vdW-DF-C09 gives Ca$_{3}$BiTaO$_{7}$ [I4mm] a volume of 16 Å³ per atom.
DFT (PBE) predicts that ScGaO$_{3}$ [R3c] has a volume of 11 Å³ per atom.
PBE+D3(BJ) predicts that Se [Pbam] has a bulk modulus of 57 GPa. As measured, Se (P3121) has a bulk modulus of 8.3 GPa (298 K).
SevenNet-0 (machine-learned potential) predicts that CdSnSb$_{2}$ [P3m1] (uniaxial strain ε = +1% along [0001]) has a volume of 37 Å³ per atom.
GFN1-xTB (tight binding) gives ZrMo2ReS8 [P3m1] (+2.4% biaxial strain in the (0001) plane) (remark: doubtful: it relaxed to a cell whose proportions differ from the given one's by over 8%) a computed band gap of 0.0 eV.
HSE06@PBE predicts that LaNbO4 [C2/c] (on the lattice of YNbO4) has a computed band gap of 5.7 eV. When LaNbO4 (C2/c) is measured, the optical gap is 4.35 eV (from a fit that allows for excitons, at an unstated temperature, by diffuse reflectance, on a powder).
PET-OMat-S (machine-learned potential) predicts that RuCoSi$_{4}$ [P4/mmm] (at 16 GPa) has a volume of 13 Å³ per atom.
DFT (PBEsol) gives zinc-blende GaN [F-43m] (+1.2% biaxial strain in the (110) plane) (remark: without LO-TO splitting) a top optical phonon of 526 cm⁻¹. When unstrained GaN (F-43m) is measured, the highest zone-centre phonon is 552 cm⁻¹.
MACE-MPA-0 (machine-learned potential) gives CuCr$_{4}$VS$_{8}$ [F$\bar{4}$3m] (under biaxial strain of +3% in the (001) plane) (remark: not the ground state) an energy relative to the unstrained cell of 10.71 meV/atom and a mean in-plane stress, positive in tension of 3.216 GPa.
DFT (PBEsol) predicts that Pb$_{6}$Ge$_{5}$Sn [P3m1] has a density of states within about 0.4 eV of the Fermi level of 0.509 states/eV per atom.
DFT (PBEsol) gives rock-salt ScP [Fm$\bar{3}$m] a bulk modulus of 104 GPa.
AM05 gives PdCo$_{3}$ [R$\bar{3}$m] a density of states within about 0.2 eV of the Fermi level of 1.139 states/eV per atom, a mean Fermi velocity of 2.910 10⁵ m/s, a spin polarisation near the Fermi level of -70.63 % and a largest spin moment on one atom of 1.874 μB.
DFT (PBE) gives VAg$_{3}$ [Pm$\bar{3}$m] (uniaxial strain ε = -1% along [111]) a computed band gap of 0.0 eV.
SCAN gives BaTi$_{2}$SnO$_{6}$ [Fm$\bar{3}$m] a computed smallest direct gap of 1.982 eV.
PET-OMat-S (machine-learned potential) gives Ta2NbN3 [Pmc21] (+1.5% biaxial strain in the (100) plane, other dimensions held) an energy relative to the unstrained cell of 11.19 meV/atom and a mean in-plane stress, positive in tension of 9.984 GPa.
rev-vdW-DF2 predicts that Sc$_{2}$Ge$_{2}$Te$_{5}$ [P$\bar{3}$m1] (under biaxial strain of +1% in the (0001) plane) has a volume of 29 Å³ per atom.